Formula; Symmetry; Case; Functional; Remark; Result; lab value
La4MoSeS2Te8; Cm; -; mBEEF; -; net magnetic moment μ 0.10 μB/atom; -
USeO5; P2_1/m, #11; freestanding sheet, 2L; r2SCAN+D3(BJ); -; cleavage energy E_cl 0.44 J m-2; -
Al4P3N; Pm-3m, #221; -; LAK; -; mean atomic volume 14.3 Å³/atom; -
Ba2Au; I4/mcm, #140; (100) surface plane, 7.8 Å thick layer; HSEsol; doubtful: it includes the strain energy of another functional's geometry; surface energy per unit area 0.22 J m-2; -
ordered W0.25Mo0.75S0.75Te1.25; Pm, #6; -; rVV10; -; "G_VRH 25.97 GPa; VRH-averaged elastic modulus E 64.71 GPa; Poisson's ratio (Voigt–Reuss–Hill average) 0.246"; -
Sr2CuAgZn; Cm, #8; -; BEEF-vdW; -; calculated VBM–CBM gap 0.00 eV; -
Sc4RhPdGa2; R-3m; -; r2SCAN-L; -; average DOS within approximately ±0.4 eV of the Fermi level 0.635 states/eV per atom; -
Sc5RhPd4; P4/mmm, #123; neutral Pd vacancy (V(Pd)) (8-fold site), 40-atom supercell; r2SCAN; -; "average outward movement of the atoms coordinating the defect site -0.037 Å; maximum host-atom displacement 0.097 Å"; -
Mg4Pt3; R-3m, #166; -; GAM; -; mean atomic volume 18.5 Å³/atom; -
Rb2ReCl6; Fm-3m, #225; (111) surface plane, 23.0 Å thick layer; MACE-MPA-0+D3(BJ) (machine-learned potential); not the ground state; surface energy per unit area 0.19 J m-2; -
GeS; Amm2, #38; -; SCAN; -; average DOS within approximately ±0.4 eV of the Fermi level 0.070 states/eV per atom; -
TiPtPdAu; I-4m2, #119; -; EAM (force field); -; incompressibility 172 GPa; -
Ba3SiO; Pnma, #62; (001) surface plane, 14.8 Å thick layer; PET-OMat-S (machine-learned potential); -; surface energy per unit area 0.33 J m-2; -
ordered Mg0.5Zn0.5S; P3m1, #156; -; GW (G0W0@r2SCAN); -; calculated VBM–CBM gap 4.12 eV; -
Sc3Pt2Sn3; P-62m, #189; (10-10) surface plane, 19.3 Å thick layer; WC; -; calculated VBM–CBM gap 0.00 eV; -
Na4CoO4; P-1, #2; N on the O site (N(O)) (site 4 of 4), on 1 of 16 sublattice sites; HSE06; "not the ground state; doubtful: two programs disagree under PBEsol"; ΔE_sub 4.70 eV; -
Ca3ZnAl3Ge2; P31m; As substituting for Ge, 1 in 6; r2SCAN; -; ΔE_sub -0.78 eV; -
SrSiSO2; P4/mmm, #123; -; r2SCAN; -; "theoretical density 4.529 g/cm3; mean NN distance 2.134 Å; average distance d_avg from O to the 2 nearest atoms 1.900 Å; average distance d_avg from S to the 2 nearest atoms 2.283 Å"; -
delafossite CuGaO2; R-3m; -; HISS+SOC; -; calculated VBM–CBM gap 3.38 eV; band gap 2.55 eV (powder, optical absorption)
Fr2AgBiCl6; Fm-3m, #225; neutral Cl vacancy (V(Cl)), 30-atom supercell; revPBE0; -; "calculated energy gap between occupied and unoccupied states 2.056 eV; M_tot per cell 1 μ_B; highest spin moment of any atom 0.367 μ_B"; -
La3CuAl3Si2; P-62m, #189; -; r2SCAN; -; mean atomic volume 22.1 Å³/atom; -
Ti3Ru3Ir2PtSn3; Imm2, #44; -; r2SCAN+D3(BJ)-ATM; -; mean atomic volume 15.6 Å³/atom; -
Hf4SiP; P4/mcc, #124; -; PBEsol; -; mean atomic volume 17.7 Å³/atom; -
HfNiGa; P-62m, #189; (10-10) surface plane, 5.9 Å thick layer; optB88-vdW; -; average DOS within approximately ±0.2 eV of the Fermi level 1.053 states/eV per atom; -
RhCoCuAl3; Amm2, #38; (010) surface plane, 8.3 Å thick layer; PBEsol; -; surface energy per unit area 1.68 J m-2; -
RhPt2Ga2; P-3m1; (11-20) surface, 8.2 Å film; LDA; doubtful: it includes the strain energy of another functional's geometry; surface energy per unit area 1.85 J m-2; -
Sc3ZnGa3Ge2; P-62m, #189; (10-10) surface plane, 5.9 Å thick layer; HSE06; -; calculated VBM–CBM gap 0.00 eV; -
Y4Sb3Bi; Pm-3m; As substituting for Bi, 1 in 4; HSE06; -; calculated energy gap between occupied and unoccupied states 0.000 eV; -
Pb8S2Te5Se; P2/m; -; HSE06; -; calculated VBM–CBM gap 0.90 eV; -
SnPb2TeO4Br2; Amm2; -; PBEsol; -; CBM effective mass 0.32 m0; -
Zr4CoPt; P4/mcc; -; PET-OMat-S (machine-learned potential); -; "G_VRH 29.54 GPa; VRH-averaged elastic modulus E 81.87 GPa; elastic stiffness coefficient c11 172.5 GPa; elastic stiffness coefficient c12 134.0 GPa; elastic stiffness coefficient c13 72.17 GPa; elastic stiffness coefficient c33 179.3 GPa"; -
Ga5N2As2Sb; R3m, #160; (11-20) surface plane, 3.7 Å thick layer; WC; doubtful: it includes the strain energy of another functional's geometry; surface energy per unit area 0.16 J m-2; -